crystal; symmetry; case; functional; remark; result; measured
Na2H6SeSO10; P1; -; DFT-PBEsol; doubtful; mh* (harmonic average over directions) 7.950 m_0; -
In2Ga4ScAlO12; P1; -; DFT-PBEsol; -; "mh* (harmonic average over directions) 0.897 m_0; ΔH_mix relative to InGa2AlO6 (Cm) and InGa2ScO6 (Cm) 5.776 meV atom⁻¹"; -
Sb2SSeTe; P2_1/m; isolated sheet, 1-layer; r2SCAN+rVV10; -; mh* (harmonic average over directions) 0.349 m_0; -
Hf2GeSi3N8; Pm; -; DFT-PBEsol; doubtful; mh* (harmonic average over directions) 1.532 m_0; -
In2Ga2AlPAs4; Cm; -; DFT-r2SCAN; -; "mh* (harmonic average over directions) 0.319 m_0; ΔH_mix relative to Ga4AlPAs4 (Imm2) and In4AlPAs4 (Imm2) 10.45 meV atom⁻¹"; -
ZnGa2S4; R-3m; isolated sheet, 1-layer; revPBE+D3(BJ); -; mh* (harmonic average over directions) 0.600 m_0; -
SiGeO4; P6_3; -; DFT-PBE; -; mh* (harmonic average over directions) 2.151 m_0; -
Ga8Se5Te2S; -; isolated sheet; DFT-PBEsol; -; "mh* (harmonic average over directions) 0.306 m_0; mixing energy relative to isostructural Ga8Se5S3 and Ga8Se5Te3 sheets 2.994 meV atom⁻¹"; -
LaAgF4; R-3m; -; PBEsol+D3(BJ); doubtful; mh* (harmonic average over directions) 3.323 m_0; -
SnHf2SiO8; Pm; -; DFT-PBEsol; -; "mh* (harmonic average over directions) 1.849 m_0; largest normal-mode wavenumber at the simulation cell's Brillouin-zone center 863.3 cm^-1"; -
CsRbIn2Br3F3; R3m; -; DFT (LDA); -; mh* (harmonic average over directions) 1.253 m_0; -
δ-GaSe; P6_3mc; -; r2SCAN+D3(BJ); -; mh* (harmonic average over directions) 0.309 m_0; GaSe (P63mc): hole mass 1.33 m_e (film, 2 layers, in the basal plane, room-temperature ARPES)
In3GaSe4; Pm; isolated sheet, 2-layer stack; revPBE+D3(BJ); -; mh* (harmonic average over directions) 2.201 m_0; -
Pb2LaPO6; Fm-3m; -; RPBE; doubtful; mh* (harmonic average over directions) 0.771 m_0; -
Ga2TeS; R3m; sheet, 2 layers; r2SCAN+D3(BJ); -; mh* (harmonic average over directions) 0.192 m_0; -
Cd4SeS2Te; Pmm2; -; DFT (LDA); doubtful: the gap is so narrow that the bands may be inverted; mh* (harmonic average over directions) 0.136 m_0; -
Ga2AlPAs2; Imm2; -; PBEsol+D3; -; mh* (harmonic average over directions) 0.178 m_0; -
In3GaSe3S; Cm; sheet, 1 layer; DFT (LDA); doubtful; mh* (harmonic average over directions) 5.421 m_0; -
W2SSe3; C2/m; -; r2SCAN+D3(BJ); -; mh* (harmonic average over directions) 0.793 m_0; -
K4Na4O2I3Cl; Amm2; -; DFT-r2SCAN; doubtful; mh* (harmonic average over directions) 1.709 m_0; -
Bi2InSbTe6; Pm; isolated sheet, 1-layer; PBE+D3(BJ); -; mh* (harmonic average over directions) 0.323 m_0; -
Be2Cd2HgTe5; R3m; -; PBE+D3(BJ); -; mh* (harmonic average over directions) 0.216 m_0; -
HfSn2Se6; C2/m; isolated sheet, 1-layer; DFT-PBE; -; mh* (harmonic average over directions) 0.282 m_0; -
Zr2SnPtS8; C2/m; sheet, 1 layer; PBE+D3(BJ); doubtful; mh* (harmonic average over directions) 0.598 m_0; -
In6Al5GaP10As2; P1; -; DFT (LDA); -; mh* (harmonic average over directions) 0.200 m_0; -
ScAl2InN4; Cm; -; revTPSS; doubtful; mh* (harmonic average over directions) 0.670 m_0; -
HfPbSi4N8; R3m; -; GFN1-xTB (tight binding); doubtful; mh* (harmonic average over directions) 2.345 m_0; -
Al5Ga3Te3Se3S2; Pm; -; PBE+D4; -; mh* (harmonic average over directions) 0.304 m_0; -
SnGeSi4O12; C2; -; DFT-r2SCAN; doubtful; mh* (harmonic average over directions) 3.158 m_0; -
Sb3GaSeS3Te2; Cm; -; r2SCAN+D3(BJ); -; "mh* (harmonic average over directions) 0.576 m_0; ΔH_mix relative to Sb3GaSe4Te2 (Cm) and Sb3GaS4Te2 (Cm) 13.28 meV atom⁻¹"; -
Zn3GaAlN4; Cc; -; PBE+D3(BJ); -; mh* (harmonic average over directions) 0.913 m_0; -
Ge5STe4; Cm; -; DFT (LDA); -; mh* (harmonic average over directions) 0.253 m_0; -